Simulation summary

Experimentally, CdSe (P63mc) has a band gap of 1.73 eV (bulk). We ran PBEsol on wurtzite cadmium selenide and found that its calculated band gap is 0.53 eV.
When InO$_{3}$Sc (space group P6$_{3}$/mmc, #194) (lattice fixed to that of InGaO$_{3}$) is calculated with PBE0, the calculated band gap is 5.08 eV.
We ran HSE06@PBE on HfLi$_{2}$O$_{6}$W (space group C2, #5) (+1.6% strain applied along the [001] axis) and found that its calculated band gap is 5.31 eV.
We ran PBEsol on CoFePt$_{2}$ (space group R$\bar{3}$m, #166) and found that its calculated band gap is 0.00 eV.
When ScAlB2N4 (space group Pm) (-3% uniaxial strain along [001], other dimensions held) is calculated with mBJ, the calculated band gap is 2.94 eV.
We ran HSE06 on W2Mo2S5Se3 (space group P3m1) (+1.2% biaxial strain in the (0001) plane) and found that its calculated band gap is 0.49 eV.
When a freestanding sheet of Hf$_{4}$S$_{12}$SnZr is calculated with HSEsol, the calculated band gap is 1.51 eV.
We ran PBE on AlGa$_{5}$Sb$_{6}$ (space group Cm, #8) and found that its calculated band gap is 0.00 eV.
We ran HSE06@PBE on As$_{4}$IKO$_{6}$ (space group P6/mmm, #191) (+1% isotropic strain within the (0001) plane) and found that its calculated band gap is 3.19 eV.
We ran HSE06@PBE on GeSb$_{4}$SnTe$_{8}$ (space group P2/m, #10) (+0.75% strain applied along the [100] axis) and found that its calculated band gap is 0.33 eV.
When ordered MnHg$_{0.5}$Cd$_{0.5}$ (space group Fm-3m) is calculated with RPBE, the calculated band gap is 0.00 eV.
We ran r²SCAN on CSi$_{7}$ (space group P3m1, #156) (-0.8% strain applied along the [11$\bar{2}$0] axis) and found that its calculated band gap is 0.00 eV.
We ran PBE on Be$_{5}$Hf (space group P6/mmm, #191) ([1$\bar{1}$00]–[0001] shear strain: +1.5%) and found that its calculated band gap is 0.00 eV.
We ran r²SCAN on Au$_{2}$Pd$_{2}$SbSn (space group Pmm2, #25) (lattice fixed to that of Au$_{2}$In$_{2}$SnSb) and found that its calculated band gap is 0.00 eV.
We ran HSE03 on a sheet of InGaSSe (+1% uniaxial strain along a shortest lattice vector) and found that its calculated band gap is 1.97 eV.
When unstrained GaSe (R3m) is measured, the band gap is 2.1 eV (Photoluminescence). We ran optB88-vdW on γ-GaSe (space group R3m) (-2% biaxial strain in the (0001) plane) and found that its calculated band gap is 0.96 eV.